Computed values

* CuPS3 (P42/mnm), at 2 GPa: DFT (PBEsol) calculated band gap 1.07 eV; vs experiment: CuPS3 (P42/mnm) at ambient pressure: band gap 2.2 eV (298 K, UV-vis diffuse reflectance)
* ZrTiO4 (#47), uniaxial strain ∥ [010]: +2.4%: WC calculated smallest direct gap 1.932 eV; vs experiment: unstrained ZrTiO4 (alloy, Pbcn): band gap 3.65 eV (diffuse reflectance at room temperature)
* Ca3GeO5 (#215), -0.5% (001) biaxial strain: vdW-DF2 (remark: doubtful) hole mass (harmonic mean over directions) 2.181 m_e
* Sn2S3Se (#12), +1% (001) biaxial strain: CHGNet 0.3.0+D3(BJ) (machine-learned potential) energy relative to the unstrained cell 0.637 meV/atom, mean in-plane stress, positive in tension 0.419 GPa
* Na2SiMoN4 (#82), +3% (001) biaxial strain: AM05 mean electron effective mass 1.08 m_e
* Ta4Pd (#69): vdW-DF2 density of states within about 0.2 eV of the Fermi level 1.064 states/eV per atom
* Ge2BiSe3 (#12): r2SCAN+rVV10 hole mass (harmonic mean over directions) 0.937 m_e
* AuSnBi (#70): SG4 density of states within about 0.4 eV of the Fermi level 0.412 states/eV per atom